Computed values

compound  symmetry  case  observed  method  remark  result
intermetallic Sc2Co  I4/mcm, No. 140  NM calculation  Sc2Co (I4/mcm): formation enthalpy = -80.2 kJ/mol (give or take 0.02, by direct synthesis calorimetry)  r²SCAN  -  energy of formation -0.12 eV/atom
cobalt platinum sulfide (Co2PtS3)  P-4m2, No. 115  -  -  r²SCAN+rVV10  -  energy of formation -0.49 eV/atom
Mg5O3(TeO3)2  R32, No. 155  -  -  r²SCAN+rVV10  -  net moment 0.00 μB/atom
rubidium thallium palladium chloride (Rb2TlPdCl5)  P4/nmm, No. 129  -  -  r²SCAN  -  largest atomic moment 0.82 μB; magnetisation 0.00 T; lead of parallel spins over the best other order -83 meV per magnetic atom
Li2PbF6  P-31m  -  -  r²SCAN  -  density 5.50 g/cm³; energy above competing phases -69 meV/atom; cohesive energy 3.89 eV/atom
lithium iron(III) diphosphate (LiFeP2O7)  C2, No. 5  -  -  r²SCAN+U  -  density 3.38 g/cm³; energy above competing phases -29 meV/atom
VMnNi6  Fm-3m  -  -  r²SCAN+rVV10  -  largest atomic moment 3.61 μB; magnetisation 0.66 T; size of the spin polarisation at Fermi level 13 %; lead of parallel spins over the best other order 36 meV per magnetic atom
uranium nickel carbide (U5Ni3C)  Ama2, No. 40  -  -  r²SCAN  -  density 13.97 g/cm³; cohesive energy 5.43 eV/atom; states at Fermi level 1.39 per eV per atom
zirconium copper boride (ZrCuB)  Cmcm, No. 63  -  -  r²SCAN  -  shear modulus 100 GPa; Young's modulus 251 GPa
NaTbS2  R-3m  -  -  r²SCAN+rVV10  -  energy of formation -2.17 eV/atom
manganese niobium iodide (MnNbI4)  P-3m1, No. 164  -  -  r²SCAN+U+rVV10, by a search for non-collinear orders  -  net moment with spins free to turn 4.98 μB per formula unit
intermetallic Hf2Co17  R-3m, No. 166  -  -  r²SCAN  -  net moment 1.45 μB/atom
Zr2Ti2MoCu  P4/nmm  -  -  r²SCAN  the magnetic order is undecided  net moment 0.07 μB/atom
ThFe4Si4  I4/mmm  -  -  r²SCAN  -  density 7.92 g/cm³; energy above competing phases 20 meV/atom; cohesive energy 5.21 eV/atom; states at Fermi level 0.39 per eV per atom
intermetallic OsAl3  P6_3/mmc, No. 194  -  -  r²SCAN  -  energy of formation -0.52 eV/atom
Th2Mn2Ge2C  C2/m, No. 12  -  -  r²SCAN  -  volume 19.0 Å³/atom